{"formula": "PdNiGeSi", "sg": "Pm", "case": "+2.4% uniaxial strain along [100], other dimensions held", "xc": "optB86b-vdW", "density of states within about 0.2 eV of the Fermi energy [states/eV per atom]": 0.303}
{"formula": "hexagonal SnGe", "sg": "P63/mmc, #194", "xc": "PBEsol", "remark": "doubtful: it includes the strain energy of another functional's geometry", "total-energy difference E − E_I-4m2 [meV atom⁻¹]": 46.60}
{"formula": "SrCo3O4", "sg": "Pm-3m", "xc": "r²SCAN+rVV10", "total magnetic moment per atom [μB per atom]": 1.12}
{"formula": "aluminum arsenide", "case": "+1.2% uniaxial strain along [001]", "xc": "CHGNet 0.3.0 (machine-learned potential)", "average volume per atom [A^3/atom]": 23.5, "expt.": "unstrained AlAs (F-43m): volume = 22.67 Å³/atom (diffraction)"}
{"formula": "Sc2AlP3", "sg": "P-6m2", "xc": "RPBE", "density of states within about 0.2 eV of the Fermi energy [states/eV per atom]": 0.179}
{"formula": "hafnium diselenide", "case": "two-dimensional crystal", "xc": "WC", "hole conductivity effective mass (directional harmonic mean) [m₀]": 0.164}
{"formula": "YScAlN3", "sg": "P3m1", "xc": "LDA", "average volume per atom [A^3/atom]": 11.0}
{"formula": "WMoO6", "sg": "Pmm2", "case": "+1.12% shear strain between [010] and [100]", "xc": "PBEsol", "theoretical E_gap [eV]": 0.18}
{"formula": "VTi3Si2Ge2", "sg": "Pm", "xc": "PBE", "density of states within about 0.2 eV of the Fermi energy [states/eV per atom]": 0.541}
{"formula": "Ruddlesden-Popper ZrSr2O4", "sg": "I4/mmm, #139", "case": "-3% biaxial strain in the (001) plane", "xc": "BLYP", "remark": "doubtful", "electron band mass [m₀]": 0.52}
{"formula": "PbSnGe2", "sg": "R3m", "xc": "SevenNet-l3i5 (machine-learned potential)", "remark": "without LO-TO splitting", "highest Γ-point phonon frequency [cm⁻¹]": 206}
{"formula": "CoAg", "sg": "P3m1", "case": "-0.5% biaxial strain in the (0001) plane", "xc": "LDA", "total magnetic moment per atom [μB per atom]": 0.81}
{"formula": "tungsten disulfide", "case": "two-dimensional crystal", "xc": "HSE06", "theoretical E_gap [eV]": 2.30}
{"formula": "cubic Ca2OsLiO6", "sg": "Fm-3m, #225", "xc": "PBE", "remark": "without LO-TO splitting", "highest Γ-point phonon frequency [cm⁻¹]": 810}
{"formula": "corundum-type titanium(III) oxide", "case": "+3% biaxial strain in the (0001) plane", "xc": "GFN1-xTB (tight binding)", "average volume per atom [A^3/atom]": 9.7, "expt.": "unstrained Ti2O3 (R-3c): volume = 10.44 Å³/atom (diffraction)"}
{"formula": "MnCoAgSn", "sg": "F-43m", "case": "+1.6% uniaxial strain along [111]", "xc": "LDA", "density of states within about 0.2 eV of the Fermi energy [states/eV per atom]": 0.807, "average band velocity magnitude at EF [10⁵ m/s]": 3.479, "near-EF spin polarization [%]": -28.82, "maximum spin magnetic moment on a single atom [Bohr magnetons]": 3.264, "strain energy per atom [meV atom⁻¹]": 1.148, "σ_uniaxial (tensile > 0) [GPa]": 1.335}
{"formula": "normal spinel copper(II) gallate", "xc": "PBE", "density of states within about 0.4 eV of the Fermi energy [states/eV per atom]": 0.459, "near-EF spin polarization [%]": -79.27, "maximum spin magnetic moment on a single atom [Bohr magnetons]": 0.612}
{"formula": "B1 lithium chloride", "case": "+1% biaxial strain in the (001) plane", "xc": "WC", "electron band mass [m₀]": 0.46}
{"formula": "orthorhombic bismuth antimonate", "sg": "Cmmm, #65", "case": "on the lattice of BiVO4", "xc": "HSE03", "theoretical minimum vertical band gap [eV]": 2.933}
{"formula": "tetragonal TiSnBa2O6", "sg": "P4/mmm, #123", "xc": "PBE", "average volume per atom [A^3/atom]": 13.8}
{"formula": "trigonal titanium dioxide", "sg": "P3221, #154", "xc": "PBE", "remark": "doubtful", "lowest zone-centre optic mode frequency (negative when imaginary) [cm⁻¹]": 17.83}
{"formula": "rhombohedral MgSiSb2", "sg": "R-3m, #166", "xc": "SCAN", "theoretical E_gap [eV]": 0.00}
{"formula": "FeCo3PtNi3", "sg": "P4mm", "case": "+2% uniaxial strain along [001], other dimensions held", "xc": "BLYP", "density of states within about 0.2 eV of the Fermi energy [states/eV per atom]": 1.059, "near-EF spin polarization [%]": -67.15, "maximum spin magnetic moment on a single atom [Bohr magnetons]": 2.758}
{"formula": "TiHfAs2Br2", "case": "two-dimensional crystal, +4% biaxial strain in its plane", "xc": "PBE", "remark": "doubtful", "E_vac − E_CBM [eV]": 4.01}
{"formula": "high-temperature tetragonal niobium oxyphosphate", "xc": "RPBE", "remark": "without LO-TO splitting", "highest Γ-point phonon frequency [cm⁻¹]": 1118}
{"formula": "PtSnS2Se2", "case": "two-dimensional crystal", "xc": "PBE", "ionisation energy [eV]": 5.51}
{"formula": "rhombohedral PbCo3MnSi3", "sg": "R3, #146", "xc": "MACE-MPA-0 (machine-learned potential)", "average volume per atom [A^3/atom]": 13.0}
{"formula": "monoclinic Ru5W2Ta3", "sg": "P2/m, #10", "xc": "PBE", "density of states within about 0.2 eV of the Fermi energy [states/eV per atom]": 0.625}
{"formula": "hexagonal Y4AsPSe3", "sg": "P-6m2, #187", "xc": "PBEsol", "E_form [eV atom⁻¹]": -1.42}
{"formula": "rhombohedral HfLi8O6", "sg": "R-3, #148", "case": "+1.2% biaxial strain in the (11-20) plane", "xc": "PET-OMAD-S+D3(BJ) (machine-learned potential)", "strain energy per atom [meV atom⁻¹]": 1.569, "half-trace of the in-plane stress tensor (compression negative) [GPa]": 2.465}
{"formula": "tetragonal Fe4Hg3O6F6", "sg": "I-42m, #121", "xc": "PBE+U", "E_form [eV atom⁻¹]": -1.28}
{"formula": "δ′-dititanium nitride", "case": "-1.6% biaxial strain in the (001) plane", "xc": "GFN1-xTB (tight binding)", "average volume per atom [A^3/atom]": 12.1, "expt.": "unstrained Ti2N (I41/amd): volume = 12.58 Å³/atom (diffraction)"}